Calculated properties

compound, symmetry, system, functional, remark, result, measured
Nb2TiVO8, Cm, +1.5% uniaxial strain along [010], PBEsol, -, "largest spin moment on one atom 1.598 μB; energy relative to the unstrained cell 2.195 meV/atom; uniaxial stress, positive in tension 3.045 GPa", -
rhombohedral Pb4SnSe5, R-3m, -, PBE, -, lattice constant a 4.374 Å; lattice constant c 53.59 Å; density 7.532 g/cm³; mean distance to the nearest neighbour 3.086 Å, -
cubic ordered Ge0.125Si0.875, P-43m, -, AM05, -, theoretical smallest direct gap 0.351 eV, -
trigonal Pd5Hg, P3m1, (11-20) in-plane biaxial strain of +0.5%, PBE, -, strain normal to the (11-20) plane -0.661 %, -
orthorhombic HfSnO4, Pmn21, -, CHGNet 0.3.0 (machine-learned potential), -, volume 13 Å³/atom, -
hexagonal VBC, P-6m2, -, LDA, -, lattice constant a 2.752 Å; lattice constant c 3.334 Å; density 5.602 g/cm³; mean distance to the nearest neighbour 1.827 Å; shortest distance from B to its first shell of neighbours 1.589 Å; longest distance from B to its first shell of neighbours 1.589 Å, -
coesite (silicon dioxide), -, "(001) plane strained biaxially by -4.5%, remaining dimensions unchanged", GLLB-SC, -, theoretical smallest direct gap 10.19 eV, "unstrained SiO2 (P42/mnm): optical gap = 8.75 eV (single crystal, 290 K, optical absorption threshold)"
monoclinic Ga2Al2As3Bi, Pm, (001) in-plane biaxial strain of +3%, PBE, -, lattice constant a 7.470 Å; lattice constant b 4.314 Å; lattice constant c 7.210 Å; density 4.779 g/cm³; mean distance to the nearest neighbour 2.545 Å; shortest distance from Ga to its first shell of neighbours 2.525 Å, -
cubic CuZr, Pm-3m, -, r²SCAN, -, lattice constant a 3.255 Å; density 7.453 g/cm³; mean distance to the nearest neighbour 2.819 Å; shortest distance from Zr to its first shell of neighbours 2.819 Å; longest distance from Zr to its first shell of neighbours 2.819 Å, a = 3.262 Å (CsCl type); CuZr (amorphous): density = 7.3 g/cm³
Ti2Sn, P63/mmc, -, TPSS, doubtful, density of states within about 0.2 eV of the Fermi level 0.570 states/eV per atom, -
tetragonal ordered Sn0.75Si0.25, P-4m2, -, r²SCAN, -, volume 31 Å³/atom, -
KTiHf2O6, Amm2, -, SevenNet-0 (machine-learned potential), -, energy of formation -2.9 eV/atom, -
tetragonal Ru2Co3Ni3, P4mm, -, MACE-MPA-0 (machine-learned potential), -, shear modulus (Hill average) 107.5 GPa; Young's modulus (Hill average) 276.9 GPa; elastic constant C11 318.7 GPa; elastic constant C12 161.9 GPa; elastic constant C13 168.7 GPa; elastic constant C33 329.2 GPa, -
orthorhombic AlB2P2As, Imm2, -, r²SCAN, -, theoretical smallest direct gap 0.497 eV, -
monoclinic ordered W0.5Mo0.5, C2/m, +1% strain applied along the [010] axis, PBEsol, -, "density of states within about 0.2 eV of the Fermi level 0.542 states/eV per atom; energy relative to the unstrained cell 1.721 meV/atom; uniaxial stress, positive in tension 3.590 GPa", -
bcc molybdenum, -, -, r²SCAN, -, elastic constant C44 105.1 GPa; Poisson's ratio (Hill average) 0.300; longitudinal speed of sound in a polycrystal 6.579 km/s; transverse speed of sound in a polycrystal 3.515 km/s; elastic Debye temperature 467.5 K, "C44 = 110 GPa (single crystal, 293 K, ultrasonic), Poisson's ratio = 0.293 (bcc), longitudinal speed of sound = 6250 m/s (bcc), transverse speed of sound = 3.49 km/s, Debye temperature = 450 K (calorimetric, low-temperature limit)"
rhombohedral Li2NbSbO6, R-3, lattice parameters set to Li2NbBiO6 values, PBE, -, mean distance to the nearest neighbour 2.033 Å; mean distance from the Sb site to its 6 nearest neighbours 2.043 Å, -
trigonal HfVTiN3, P-3m1, ordered P-3m1 structure with 0% unlike-atom pairs, PBEsol, -, energy of formation -1.7 eV/atom, -
monoclinic ordered Ga0.25In0.75P, Cm, -, PET-MAD-S 1.6 (machine-learned potential), -, energy of formation -0.4 eV/atom, -
tetragonal Ni2NH, P-4m2, at 16 GPa, BLYP, -, volume 8 Å³/atom, -
trigonal Ge2SbGaTe5, P3m1, (0001) in-plane biaxial strain of -0.5%, rev-vdW-DF2, -, volume 28 Å³/atom, -
rhombohedral Y2Ni2BiSb, R3m, -, PBEsol, doubtful: the gap is so narrow that the bands may be inverted, mean electron mass 0.74 m_e, -
ScAlN2, I41/amd, -, MACE-MPA-0 (machine-learned potential), -, energy relative to the C2/m structure -18.07 meV/atom, -
HAsTe3, R-3, -, PBE+D3, -, lowest optical phonon at the zone centre (negative if imaginary) -621.2 cm⁻¹, -